| Crystal | Symmetry | Case | measured | Functional | Remark | Result |
|---|---|---|---|---|---|---|
| B2 NiAl (110) | No. 221 | 12.1 Å thick layer | work function = 4.81 eV (CsCl structure (B2), (110) face, photoemission low-energy cutoff) | PBEsol | - | work function 4.86 eV |
| SrCaScVO6 | I-4 | - | - | PBE | doubtful: the cell and its end members may not have kept one structure | energy of mixing from Sr2ScVO6 and Ca2ScVO6 in the I4/m structure 4.034 meV/atom |
| AlSc2N3 | Immm | - | - | PET-MAD-S 1.6 (machine-learned potential) | - | volume 10.3 Å³/atom |
| LiTiO2 | I41/amd | neutral Li vacancy, 32-atom cell | - | PBE | - | density of states within about 0.4 eV of the Fermi level 0.358 states/eV per atom |
| Na2CdSnS4 | No. 121 | - | - | HSE06@PBE | - | calculated band gap 2.92 eV |
| GaAlNAs (11-20) | No. 156 | 7.1 Å thick layer | - | PET-OMat-S (machine-learned potential) | - | surface energy 0.09 J/m2 |
| Na4ZrCO6 (100) | No. 5 | 9.3 Å thick layer | - | HSE06@PBE | - | electron affinity 1.28 eV |
| FeCo2 (0001) | No. 164 | 6.2 Å thick layer | - | PBE | - | work function 4.90 eV |
| Sr2HfTiO6 | No. 87 | - | - | LDA+U | doubtful: it includes the strain energy of another functional's geometry | energy of mixing from SrHfO3 and SrTiO3 in the I4/mcm structure 4.860 meV/atom |
| HfNiAl | P-62m | - | - | LDA | doubtful: it includes the strain energy of another functional's geometry | formation energy -0.67 eV/atom |
| Ti2VCN2 | No. 71 | - | - | PET-OMat-S (machine-learned potential) | - | bulk modulus 274 GPa |
| In6Se5S | No. 8 | nanosheet, 2-layer-thick film | - | rev-vdW-DF2 | - | electron effective mass 0.16 m_e |
| In3Ga2AlN6 | No. 8 | germanium substituting for indium (site 1 of 3), 1 in every 9 substituted | - | r2SCAN | - | lattice constant a 12.30 Å; lattice constant b 3.323 Å; lattice constant c 7.919 Å; mean distance from the doped site to its 4 nearest neighbours 1.886 Å; change in volume per atom -1.394 % |
| InS | No. 194 | nanosheet, 2-layer-thick film | - | r2SCAN | - | ionization potential 6.39 eV |
| TiNbO4 (100) | No. 113 | 9.5 Å thick layer | - | MACE-MPA-0 (machine-learned potential) | - | surface energy 0.60 J/m2 |
| GaS | No. 186 | nanosheet, 3-layer-thick film | - | PBE+D3(BJ) | - | mean distance to the nearest neighbour 2.342 Å; mean spacing of the layers 7.692 Å |